Benchmark for Zn3In2S6 (P3m1)

Lattice constant c
- calculated, r2SCAN+D3(BJ): 18.13 Å
- calculated, RPBE: 18.83 Å
- calculated, PBE0: 18.2 Å
- calculated, revTPSS: 18.25 Å
- calculated, LDA: 17.92 Å
- calculated, HSE06: 18.2 Å
- calculated, LAK: 18.43 Å
- calculated, BEEF-vdW: 18.6 Å
- calculated, r2SCAN: 18.25 Å
- calculated, vdW-DF3-opt2: 18.28 Å
- calculated, PBEsol: 18.1 Å
- calculated, PBE: 18.46 Å
- calculated, AM05: 18.18 Å
- calculated, MS2: 18.24 Å
- expt.: 18.9 Å (X-ray diffraction)

Lattice constant a
- calculated, PBE: 3.912 Å
- calculated, r2SCAN: 3.876 Å
- calculated, PBEsol: 3.848 Å
- calculated, r2SCAN0: 3.876 Å
- calculated, AM05: 3.859 Å
- calculated, HSE06+D3: 3.847 Å
- calculated, r2SCANh: 3.876 Å
- calculated, HSE06: 3.896 Å
- calculated, PBE+D3(BJ): 3.863 Å
- calculated, HSEsol: 3.853 Å
- calculated, rev-vdW-DF2: 3.88 Å
- calculated, vdW-DF2: 4.007 Å
- calculated, PBE0: 3.893 Å
- calculated, LDA: 3.805 Å
- expt.: 3.87 Å (X-ray diffraction)

Volume
- calculated, r2SCAN+D3(BJ): 21.22 Å³/atom
- calculated, optB88-vdW: 22.03 Å³/atom
- calculated, RPBE: 23.25 Å³/atom
- calculated, MS2: 21.44 Å³/atom
- calculated, r2SCAN0: 21.44 Å³/atom
- calculated, PBE0: 21.72 Å³/atom
- calculated, LDA: 20.42 Å³/atom
- calculated, rev-vdW-DF2: 21.73 Å³/atom
- calculated, AM05: 21.31 Å³/atom
- calculated, vdW-DF3-opt2: 21.58 Å³/atom
- calculated, r2SCAN: 21.59 Å³/atom
- calculated, PBEsol: 21.1 Å³/atom
- calculated, PBE: 22.25 Å³/atom
- calculated, HSE06: 21.76 Å³/atom
- expt.: 22.29 Å³/atom (diffraction)

Band gap
- calculated, PBEsol: 0.11 eV
- calculated, HLE17, on the r2SCAN+rVV10 structure: 0.26 eV
- calculated, r2SCAN: 0.25 eV
- calculated, LAK: 0.31 eV
- calculated, r2SCAN+D4: 0.32 eV
- calculated, BLYP: 0.00 eV
- calculated, r2SCANh, on the r2SCAN+rVV10 structure: 0.80 eV
- calculated, r2SCAN+D3(BJ): 0.36 eV
- calculated, rev-vdW-DF2: 0.00 eV
- calculated, PBE0: 1.39 eV
- calculated, LDA: 0.18 eV
- calculated, HSE06: 0.77 eV
- calculated, PBE: 0.00 eV
- calculated, RPBE: 0.00 eV
- expt.: 2.8 eV (optical absorption)